First-principles data

[r²SCAN+rVV10] BaPbSi2O6 (space group P2_1, monoclinic): calculated band gap = 3.95 eV
[r2SCAN] ZrVSi (space group P4/nmm, tetragonal): surface energy γ of the lowest-energy face in its most stable termination = 2.09 J m-2, work function ϕ of the energetically favoured termination of the easiest-to-form crystal face = 2.82 eV
[r²SCAN+rVV10] Ca16Bi31ScO64 (space group Cm) (remark: with spin-orbit coupling): energy relative to the most stable decomposition products = 45 meV/atom
[r2SCAN] CeCuSn (space group P63/mmc) (remark: the magnetic order is undecided): magnetic moment = 0.35 μB per atom; vs measured: saturation moment per atom = 0.3333 μB (in a saturating field, 5 K, VSM magnetisation at 80 kOe)
[r2SCAN] Co14Pd2Si16C (space group P1), no spin: V/N = 11.8 A^3/atom
[r2SCAN] Zr7Pd3 (space group P4/mmm, tetragonal): magnetic moment = 0.00 μB per atom
[the study of doping limits (r²SCAN+rVV10, against HSE06's band edges)] ordered Mg0.25Cd0.75S (space group Pmn2_1, orthorhombic): p-type doping limit above the VBM = 0.09 eV, depth of the n-type pinning level below the bottom of the conduction band = -0.50 eV, doping limit (lesser of n-type and p-type) = -0.50 eV
[r2SCAN] AuZn5 (10-11) (space group P-62m, hexagonal): E_vac − E_F = 4.20 eV